Calculated properties

[r²SCAN+rVV10] Li₂HoYTe₄ in P3m1, no. 156: compression modulus = 33 GPa
[r²SCAN+rVV10] KLi₂SbTe₄ in I4̄2m, no. 121: compression modulus = 20 GPa
[r²SCAN] MnCo₄Al₅ in P4/m, no. 83: compression modulus = 151 GPa
[r²SCAN+rVV10] orthorhombic ruthenium ditelluride: compression modulus = 120 GPa
[r²SCAN] FeB in Pccn: compression modulus = 226 GPa; vs expt.: FeB (Pnma): bulk modulus = 248 GPa (powder, X-ray diffraction in a diamond anvil cell to 24 GPa)
[r²SCAN+rVV10] K₂SrO₂ in Pbcn, no. 60: compression modulus = 36 GPa
[r²SCAN+rVV10] PaO(CO₃)(OH) in P2₁, no. 4: compression modulus = 76 GPa
[r²SCAN] ZnIn₁₄TcO₂₄ in P1̄, no. 2: compression modulus = 169 GPa
[r²SCAN] Ti₃TaNi₁₂ in P6̄m2, no. 187: compression modulus = 221 GPa
[r²SCAN] Na2Nb2Si3O12 in C2/c: compression modulus = 116 GPa
[r²SCAN+rVV10] BaSr2GeI2 in C2/m: compression modulus = 22 GPa
[r²SCAN+rVV10] CsGaGe₄Se₁₀ in I4̄, no. 82: compression modulus = 14 GPa
[r²SCAN] Na₂La₄Ge₂Te₃ in P3̄m1, no. 164: compression modulus = 45 GPa
[r²SCAN] KBa₂VO₅ in I4/mcm, no. 140: compression modulus = 59 GPa
[r²SCAN+rVV10] Ti₂Te₃S in P3̄m1, no. 164: compression modulus = 32 GPa
[r²SCAN] GeB₃₁CN₃₁ in R3m, no. 160: compression modulus = 379 GPa